DFT results

Task: estimate the PET-MAD-S 1.6+D3(BJ) (machine-learned potential) result for Hf3ZrSSe7 (Cm).
Answer: lowest optical phonon at the zone centre (negative if imaginary) 55.52 cm⁻¹

Q: What does PBE give for a S substitutional on P (SP) (next to 6 Nb) in ordered Ta0.25Nb0.75As0.5P0.5 (Cm, No. 8) (16.7% S doping)?
A: The density of states within about 0.4 eV of the Fermi level is 0.255 states/eV per atom.

In the lab, WS2 (P63/mmc) shows a volume of 17.68 Å³/atom (diffraction).
Task: estimate the LDA result for tungstenite (tungsten disulphide) (P6_3/mmc, No. 194).
Answer: volume 17.0 Å³/atom

Task: estimate the HSE06@PBE result for HgSO4 (Pmn21).
Answer: calculated smallest direct gap 3.671 eV

Task: estimate the PBEsol result for the (110) surface of alpha-CsCl (Pm-3m) (8.6 Å film).
Answer: electron affinity 1.04 eV

Task: estimate the r2SCAN result for the (11-20) surface of InAlZnO4 (R3m, No. 160) (thickness t = 4.9 Å).
Answer: ionization energy 5.86 eV

As measured, YAlO3 (P63/mmc) has a volume of 12.34 Å³/atom (diffraction).
Q: What does r2SCAN give for YAlO3 (yttrium monoaluminate) (R-3c, No. 167)?
A: The volume is 10.1 Å³/atom.

Q: What does LAK give for the (100) surface of Th2S3-type Ti2O3 (Pnma) (7.8 Å film) (remark: doubtful: it includes the strain energy of another functional's geometry)?
A: The surface energy is 1.04 J/m2.

Task: estimate the LDA result for ZrOTe (P213).
Answer: energy of formation -2.22 eV/atom

Q: What does PBE give for the (10-10) surface of InSn (P6_3/mmc, No. 194) (thickness t = 12.0 Å)?
A: The mean distance to the nearest neighbour is 3.064 Å, the distance between the film's outermost nuclei is 9.200 Å and the shortest distance between two atoms is 3.002 Å.

Task: estimate the PBE0 result for a Ti substitutional on Cr (TiCr) in CdCr2Se4 (cadmium selenochromite) (I4_1/amd, No. 141) (substitution level 1/8).
Answer: calculated gap between filled and empty levels 1.822 eV, net spin moment of the cell 22 μB and largest spin moment on one atom 3.251 μB

Task: estimate the revPBE+D3 result for the (010) surface of Sr2Ge (Pnma) (7.7 Å film).
Answer: work function 1.68 eV

Task: estimate the r2SCAN result for Na2GeS3 (Cmc2_1, No. 36).
Answer: energy of formation -0.99 eV/atom

Q: What does HSE06@PBE give for a 2D slab of HfS2 (hafnium disulphide)?
A: The calculated widest gap near the Fermi level is 2.045 eV and the calculated gap between filled and empty levels is 2.045 eV.

Task: estimate the PBE result for the (110) surface of FeCo3 (Pmmm, No. 47) (thickness t = 6.0 Å).
Answer: work function 3.79 eV

Task: estimate the PBEsol result for RuNi2Al3 (Cmmm, No. 65).
Answer: volume 12.3 Å³/atom

Task: estimate the r2SCAN result for the (100) surface of Ru2CuAl6 (C2/m) (8.4 Å film).
Answer: mean distance to the nearest neighbour 2.552 Å, distance between the film's outermost nuclei 6.963 Å and shortest distance between two atoms 2.486 Å

Q: What does SevenNet-l3i5 (machine-learned potential) give for a neutral vacant Ir site (VIr) in RuIr (P-6m2, No. 187) (iridium-rich, 36 atoms/cell)?
A: The defect formation energy is 1.69 eV.

Q: What does PBEsol give for ordered CsZnCl1.5Br1.5 (P-6m2, No. 187) (remark: doubtful: it includes the strain energy of another functional's geometry)?
A: The energy of formation is -1.47 eV/atom.

Q: What does HSEsol give for a 2D slab of CrSiTe3 (chromium silicon tritelluride)?
A: The ionization energy is 5.42 eV.

Experimentally, LiBGeO4 (I-4) has a = 4.508 Å (powder XRD).
Q: What does PBE give for LiBGeO4 (I-4, No. 82)?
A: The lattice constant a is 4.552 Å, the lattice constant c is 6.990 Å, the density is 3.540 g/cm³, the mean distance to the nearest neighbour is 1.602 Å and the shortest distance between two atoms is 1.484 Å.

Task: estimate the PBEsol result for a neutral Sn-on-Se antisite (site 3 of 3) in Ca3SnSe4 (Pmmm) (32-atom cell, from the pure elements).
Answer: defect formation energy 3.83 eV

Task: estimate the PBE result for the (110) surface of Fe2CoNiB2 (Fmm2, No. 42) (thickness t = 7.1 Å).
Answer: net moment 0.93 μB/atom

Task: estimate the r2SCAN result for the (010) surface of ordered InP0.75As0.25 (Cm, No. 8) (thickness t = 10.5 Å).
Answer: electron affinity 3.93 eV

Task: estimate the rev-vdW-DF2 result for ordered SnS0.5Se0.5 (Pmc2_1, No. 26).
Answer: volume 26.1 Å³/atom

Task: estimate the PBE result for ordered PdSe0.5S1.5 (Pc, No. 7) (remark: doubtful: it includes the strain energy of another functional's geometry).
Answer: energy of formation -0.24 eV/atom

Q: What does MACE-MPA-0 (machine-learned potential) give for the (100) surface of LaCuOSe (lanthanum copper oxyselenide) (P4/nmm, No. 129) (thickness t = 4.0 Å)?
A: The surface energy is 0.55 J/m2.

Task: estimate the PBEsol+D3(BJ) result for a 2D slab of MgNSe3 (R-3, No. 148) (2 layers thick).
Answer: work function 5.35 eV

Q: What does HSEsol give for the (010) surface of Ga2AlAs2Sb (Imm2, No. 44) (thickness t = 4.1 Å)?
A: The electron affinity is 3.66 eV.

Task: estimate the PBE result for ordered Mg0.5Zn0.5S0.5Se0.5 (P3m1, No. 156).
Answer: calculated widest gap near the Fermi level 1.654 eV and calculated gap between filled and empty levels 1.654 eV

Task: estimate the PBE result for Na4Ta3SbO12 (P-1, No. 2) (remark: doubtful).
Answer: mean electron mass 0.46 m_e

Task: estimate the r²SCAN+D3(BJ) result for a 2D slab of BiSb3Se2Te4 (Cm, No. 8) (1L).
Answer: cleavage energy 0.32 J/m2